Calculated properties

Compound & Symmetry & System & measured & Theory & Remark & Atomic volume [Å³ per atom] \\
\hline
hexagonal BTe3O3F15 & P63/m & -3% biaxial strain in the (0001) plane & unstrained BTe3O3F15 (P63/m): volume = 15.40 Å³/atom (diffraction) & HSE06+D3 & - & 14.1 \\
Zr2HfPdSi4 & Pm & - & - & r2SCAN & - & 17.2 \\
IrCuN4 & Cmmm & - & - & N12 & - & 10.2 \\
trigonal NbTi2SSe5 & P3m1 & +2% biaxial strain in the (0001) plane & - & rev-vdW-DF2 & - & 21.7 \\
monoclinic Ba3MoO6 & C2/m & - & - & HSE06 & - & 16.7 \\
BaCa5ZrO8 & Immm & - & - & rigid-ion Morse (force field) & - & 15.6 \\
trigonal Sb3Ga3N5As & P3m1 & at 1 GPa & - & rev-vdW-DF2 & - & 17.1 \\
Sc6Cu2ZnAg3 & I4mm & - & - & PBEsol & - & 18.2 \\
monoclinic Mg2Pd5Ag3Au2 & Cm & at 7.5 GPa & - & PET-OMat-S (machine-learned potential) & - & 15.6 \\
tetragonal dicobalt boride & I4/mcm & -0.5% uniaxial strain along [110] & unstrained Co2B (I4/mcm): volume = 8.85 Å³/atom (diffraction) & HSE12s & doubtful: it relaxed to a cell whose proportions differ from the given one's by over 8% & 9.8 \\
trigonal In3AlNP3 & P3m1 & - & - & HSE06 & - & 21.6 \\
monoclinic InTeBr & C2/m & - & InTeBr (P21/c): volume = 34.31 Å³/atom (diffraction) & rev-vdW-DF2 & - & 32.4 \\